First-principles data

monoclinic Y₂SrSe₄ (P2/m) was studied in PBEsol, where its heat of formation equals -1.9 eV per atom.
cubic SnPt₄U (F4̄3m) was studied in PBEsol, where its net magnetization equals 0.3 μB per atom.
hexagonal CdMnCs₂Br₆ (P6̄m2) (2:2 superlattice) was studied in SOGGA (remark: not the ground state), where its heat of formation equals -1.3 eV per atom.
orthorhombic Ni₂RuFeV₂Hf₂ (Pmm2) (1:1 superlattice) was studied in r²SCAN, where its DOS near EF (about ±0.4 eV) equals 0.942 states/eV per atom.
Within PBEsol+D3(BJ), rhombohedral CdHgSTe (R3m) (remark: doubtful: it includes the strain energy of another functional's geometry) is found to have a heat of formation of -0.3 eV per atom.
Within HSE06, rhombohedral SmLiTeSe (R3̄m) (2:2 superlattice) is found to have a maximum site-projected spin moment of 4.981 μ_B.
Ag2CuNiIn4 (P-6m2) (1 + 1 superlattice) was studied in optB86b-vdW, where its calculated band gap Eg equals 0.0 eV.
tetragonal ScSeF (P4/nmm) was studied in LDA, where its directional harmonic mean hole mass ⟨1/mh*⟩⁻¹ equals 0.438 m₀.
cubic strontium metagermanate (SrGeO₃) (Pm3̄m) was studied in MACE-MPA-0 (machine-learned potential), where its volume per atom equals 11 Å³ per atom. Experimentally, SrGeO3 (C2/c) has a volume of 15.91 Å³/atom (293 K, diffraction).
Within PBEsol, trigonal Rh₂HfP₂ (P3̄m1) is found to have a volume per atom of 15 Å³ per atom.
monoclinic NiCoPtIr₃ (Pm) (1:1 superlattice) was studied in TASK, where its DOS near EF (about ±0.4 eV) equals 1.052 states/eV per atom, its spin polarization near the Fermi level equals -23.62 % and its maximum site-projected spin moment equals 2.196 μ_B.
Within r²SCAN, orthorhombic Ga₂InAsPSb (Pmn2₁) (2:2 superlattice) is found to have a mean P–neighbor distance (4 nearest neighbors) of 2.448 Å.
Within LDA, rock-salt cadmium(II) telluride is found to have an optical reflectivity at a wavelength of 589 nm of 44.61 %, a refractive index at 589 nm of 4.810, an extinction coefficient k at 589 nm of 0.989, a refractive index at 193 nm of 1.649 and an extinction coefficient k at 193 nm of 1.599. Experiment gives CdTe (F-43m) a refractive index of 2.74 (single crystal, average index).
tetragonal ZnAlAu (P4/nmm) (1:1 superlattice) was studied in SevenNet-0 (machine-learned potential), where its volume per atom equals 19 Å³ per atom.
K4Sn2Ge2As2SbP (Pm) (2 + 2 superlattice) was studied in PBEsol, where its volume per atom equals 29 Å³ per atom.
Within HSE06, Hf4Cr2ZnCd (Pmmm) (1 + 1 superlattice) is found to have a DOS near EF (about ±0.4 eV) of 0.599 states/eV per atom.
Within SevenNet-0 (machine-learned potential), Cr2Ru5Rh5 (Pmma) (2 + 2 superlattice) (remark: doubtful: it relaxed to a cell whose proportions differ from the given one's by over 8%) is found to have a Voigt–Reuss–Hill shear modulus of 44.57 GPa, an aggregate Young's modulus Y (VRH) of 122.3 GPa, a Poisson's ratio (Voigt–Reuss–Hill average) of 0.372, a longitudinal acoustic velocity (polycrystalline average) of 4.429 km s⁻¹, a transverse acoustic velocity vT in polycrystalline form of 1.999 km s⁻¹ and a θD from the mean sound velocity of 278.8 K.
Within r²SCAN, tetragonal Rh₂La₂B₂CN (P4mm) (1:1 superlattice) is found to have a volume per atom of 14 Å³ per atom.
Within HSE06, cubic ZnIrVMg (F4̄3m) is found to have a heat of formation of -0.3 eV per atom.
Sc3Pt2 (P-3m1) was studied in LDA, where its DOS near EF (about ±0.4 eV) equals 0.629 states/eV per atom.
Within r²SCAN, YLuCr2O8 (Pmma) (2 + 2 superlattice) is found to have a heat of formation of -2.8 eV per atom.
Within r2SCAN+SOC, monoclinic InNb₂Ta (P2/c) (2:2 superlattice) is found to have a calculated band gap Eg of 0.0 eV.
Within PBEsol, tetragonal AgCuRu₂Mg₄ (P4/mmm) (1:1 superlattice) is found to have a B0 of 106 GPa.
Within PBEsol, trigonal In₂PdNiPt₂Y₂ (P3m1) (2:2 superlattice) is found to have a heat of formation of -0.8 eV per atom.
Within SevenNet-0 (machine-learned potential), monoclinic Al₆N₃P₂As (Pm) is found to have a heat of formation of -0.7 eV per atom.
CoNi (P4/nmm) (2 + 2 superlattice) was studied in PBEsol+SOC, where its DOS near EF (about ±0.4 eV) equals 1.200 states/eV per atom, its maximum site-projected spin moment equals 1.600 μ_B and its maximum magnitude of the site-projected orbital moment equals 0.070 μ_B. Experiment gives CoNi (Fm-3m) an ordered moment of 1.8 μB (for Co, neutron diffraction).
orthorhombic Ir₅WTi₆ (Cmmm) was studied in HISS, where its calculated band gap Eg equals 0.0 eV.
orthorhombic CoFeMn₁₀ (Cmmm) (2:2 superlattice) was studied in PBEsol (remark: doubtful), where its DOS near EF (about ±0.4 eV) equals 1.137 states/eV per atom, its spin polarization near the Fermi level equals -5.53 % and its maximum site-projected spin moment equals 1.723 μ_B.
Within BLYP, orthorhombic IrGeP (Pmn2₁) is found to have a volume per atom of 17 Å³ per atom.
orthorhombic Ir₅WTa₆ (Cmmm) was studied in LDA (remark: doubtful: it includes the strain energy of another functional's geometry), where its heat of formation equals -0.4 eV per atom.
tetragonal PbTiO3 (P4mm) was studied in mBEEF, where its volume per atom equals 14 Å³ per atom. When PbTiO3 (P4mm) is measured, the volume is 12.68 Å³/atom (298 K, diffraction).
Within PBEsol, Cr4AsP (P4/nmm) (2 + 2 superlattice) (remark: not the ground state) is found to have a ρ of 6.266 g/cm^3, a mean NN distance of 2.367 Å, a unit-cell parameter a of 3.879 Å, a c-axis length of 11.06 Å, a mean P–neighbor distance (8 nearest neighbors) of 2.342 Å and a mean As–neighbor distance (8 nearest neighbors) of 2.422 Å.